Simulation summary

Task: estimate the mBEEF result for a neutral strontium self-interstitial (Sr_{i}) in Cs2SrCdCl6 [Fm-3m, no. 225] (30-atom cell).
Answer: net μ_spin per cell 0.002 Bohr magnetons and highest spin magnetic moment among all atomic sites 0.377 Bohr magnetons

Task: estimate the DFT-HSE06 result for Cd2Zn3S5 [Cm].
Answer: V/N 22.0 A^3/atom

Task: estimate the DFT-PBEsol result for In4AgAu3As8 [P-1, no. 2].
Answer: average bond length from Ag to its 6 closest atoms 2.752 Å

Q: What does DFT-r2SCAN give for a lanthanum-on-strontium substitution (LaSr) in SrCa2Zn2 [C2/m, no. 12] (1 in 5)?
A: The energy of substitution is 0.28 eV.

Task: estimate the HISS result for ZrCo4Ge6 (001) [I-42m, no. 121] (12.8 Å film) (remark: doubtful: it includes the strain energy of another functional's geometry).
Answer: surface energy 1.56 J m⁻²

Task: estimate the DFT-PBEsol result for an oxygen-on-fluorine substitution (OF) in Rb2PbZnF6 [Fm-3m, no. 225] (1 in 24) (remark: doubtful: the cell isn't fully relaxed).
Answer: energy of substitution 3.28 eV

Q: What does r²SCAN+D3(BJ)-ATM give for scheelite-type scandium orthovanadate (001) (13.2 Å film)?
A: The VBM depth below vacuum is 8.11 eV.

Q: What does SevenNet-l3i5 (machine-learned potential) give for a neutral vacant cadmium site (VCd) (site 4 of 4) in Cd4Zn2S5Se [P3m1, no. 156] (36-atom cell, from the pure elements)?
A: The energy of formation is 3.27 eV.

Q: What does WC give for the (010) surface of La2PtAs [Cmcm] (11.8 Å film)?
A: The work function φ is 3.23 eV.

Task: estimate the DFT-PBEsol result for the (100) face of sodium tetrathiotantalate (Na3TaS4) [I-42m, no. 121] (12.3 Å film).
Answer: electron affinity 3.26 eV

Task: estimate the HSEsol result for Zn2GaPN4 (100) [I-4, no. 82] (6.7 Å film) (remark: doubtful: it includes the strain energy of another functional's geometry).
Answer: surface energy 3.21 J m⁻²

Task: estimate the DFT-r2SCAN result for MgY2 (001) [Cmcm, no. 63] (8.1 Å film).
Answer: work function φ 3.48 eV

In the lab, In2S3 (R-3c) shows a volume of 21.83 Å³/atom (diffraction).
Q: What does PET-OMAD-S (machine-learned potential) give for diindium trisulfide (In2S3) [Fddd, no. 70]?
A: The V/N is 22.6 A^3/atom.

Task: estimate the DFT (LDA) result for lithium superoxide (LiO2) [P21/c, no. 14].
Answer: theoretical occupied-unoccupied gap 0.169 eV

Q: What does DFT-PBEsol give for Sr2Sc2Bi2S [I4/mmm, no. 139]?
A: The formation energy from the elements is -1.17 eV per atom.

Task: estimate the DFT-r2SCAN result for Hf2Al (100) [I4/mcm, no. 140] (6.8 Å film).
Answer: surface energy 2.16 J m⁻²

Q: What does r²SCAN+SOC give for neutral antisite bismuth on the gallium sublattice (BiGa) (12-fold site) in Sr5Ga5Bi [P-6m2, no. 187] (33-atom cell)?
A: The DOS within ~0.4 eV of EF is 0.362 states/eV per atom.

Q: What does DFT-r2SCAN give for Ge substituting for Al (site 3 of 3) in Au8Al3 [R-3c] (1 in 12)?
A: The DOS within ~0.4 eV of EF is 0.204 states/eV per atom.

Task: estimate the PET-OMAD-S (machine-learned potential) result for La2Zn2In [P4/mbm, no. 127] (remark: without LO-TO splitting).
Answer: highest Γ-point phonon frequency 162 cm^-1

Q: What does r²SCAN+D3(BJ)-ATM give for Mg5Pd4Sn (110) [P4/mmm, no. 123] (6.6 Å film)?
A: The DOS within ~0.2 eV of EF is 0.408 states/eV per atom.

Task: estimate the DFT-PBEsol result for In5NAsP2Sb [Pm].
Answer: formation energy from the elements 0.02 eV per atom

Q: What does HLE17 give for Ca3V2O8 [R-3m]?
A: The 50th-percentile optical transition energy is 7.055 eV.

Task: estimate the DFT-HSE06 result for the (001) surface of GeSi5 [P2/c] (16.4 Å film, hydrogen-capped) (remark: doubtful: the cell's symmetry or starting geometry may have kept it from a lower structure).
Answer: theoretical minimum vertical band gap 1.414 eV

Q: What does DFT-HSE06 give for SrZnGa2 (001) [Cmcm, no. 63] (10.1 Å film) (remark: doubtful: it includes the strain energy of another functional's geometry)?
A: The surface energy is 0.94 J m⁻².

Task: estimate the HSE12s result for Li2TlAsI6 (11-20) [R-3, no. 148] (10.8 Å film).
Answer: theoretical minimum vertical band gap 2.519 eV

Task: estimate the PBEsol+D3(BJ) result for a neutral vacant selenium site (VSe) (site 6 of 6) in MgCd2Se3 [Cm, no. 8] (24-atom cell, from the pure elements) (remark: doubtful: it includes the strain energy of another functional's geometry).
Answer: energy of formation 3.28 eV

Q: What does r²SCAN-L give for Nb3Rh [Pm-3n]?
A: The DOS within ~0.4 eV of EF is 0.904 states/eV per atom.

Measurements on PtSe2 (P-3m1) find a volume of 20.18 Å³/atom (diffraction).
Task: estimate the PET-OMAD-S (machine-learned potential) result for platinum(IV) selenide (PtSe2) [Pnma, no. 62].
Answer: V/N 20.0 A^3/atom

Task: estimate the DFT-PBEsol result for Ca3Cu4Si2 (010) [C2/m, no. 12] (8.0 Å film).
Answer: work function φ 3.54 eV

Experimentally, BaSi2 (Pnma) has a band gap of 1.3 eV (orthorhombic, BaSi2 type, 300 K, indirect; one of two listed values).
Q: What does DFT-HSE06 give for orthorhombic barium silicide [Pnma, no. 62]?
A: The theoretical maximum bandgap in the neighbourhood of the Fermi energy is 1.257 eV and the theoretical occupied-unoccupied gap is 1.257 eV.

Q: What does r²SCAN+D3(BJ) give for a sheet of Zr3Se4Te2 [C2/m] (1 layer)?
A: The cleavage energy Ecl is 0.34 J m⁻².

Task: estimate the BLYP result for Ru substituting for Al in chalcopyrite AgAlS2 [I-42d] (1 in 10).
Answer: theoretical occupied-unoccupied gap 0.126 eV